## BaAl2S4 (P4/nbm), neutral S vacancy, 28-atom cell, from the pure elements
SevenNet-0 (machine-learned potential) results
formation energy: 3.4 eV

## RuB, (11-20) surface slab, around 7 angstroms thick, outermost ruthenium swapped out for iron
DFT (r2SCAN) results
net magnetic moment μ: 0.4 μB/atom

## monoclinic BaSrGe3 (C2/c), Sn(Ge) (site 2 of 3), 1 out of 18
DFT (r2SCAN) results
average DOS within approximately ±0.4 eV of the Fermi level: 0.440 states/eV per atom

## orthorhombic CoTeMoO6 (P21212)
r2SCAN+rVV10 results
remark: not the ground state
a: 5.043 Å
unit cell dimension b: 5.211 Å
unit-cell edge length c: 8.747 Å
volumetric mass density: 5.469 g/cm³
average nearest-neighbor distance ⟨dNN⟩: 1.849 Å
average layer-to-layer distance: 8.746 Å
experiment: a = 5.057 Å (single crystal, 293 K, single-crystal X-ray diffraction, on the paper's own axes)

## B19′ NiTi
DFT (r2SCAN) results
heat of formation: -0.4 eV per atom
experiment: NiTi (phase not stated): formation enthalpy -67.8 kJ/mol (298 K)

## (0 1 0)-oriented orthorhombic Ti2Pt3 surface (Cmcm), 4.7 Å thick film
hybrid DFT (HSE06) results
calculated VBM–CBM gap: 0.0 eV

## trigonal H2P2ZrO6 (P-3), free-standing 2D crystal, 2L
HISS results
average electron effective mass: 0.93 m₀

## monoclinic CoNi7Ge4 (Pm), v(Ni)^{×} (site 3 of 7), supercell of 24 atoms
HISS results
average DOS within approximately ±0.4 eV of the Fermi level: 0.285 states/eV per atom

## hexagonal V2Cl3Br3 (P-62m), Mg(V), 1 out of 6
rev-vdW-DF2 results
substitutional energy: -1.1 eV

## rhombohedral Pt2Ni3 (R-3m)
PBEsol+DMFT results
long-time d-shell moment in the paramagnet (maximum over sites): 0.480 Bohr magnetons
max. d-shell μ_inst: 1.059 Bohr magnetons

## (1 1 0)-oriented tetragonal Ti5NbCo4 surface (P4/mmm), 6.3 Å thick film
DFT (r2SCAN) results
remark: doubtful
WF: 4.2 eV

## (0 1 0)-oriented monoclinic MgHg2Te3 surface (Cc), 13.7 Å thick film
MS-B86bl results
conduction band minimum below the vacuum level: 4.1 eV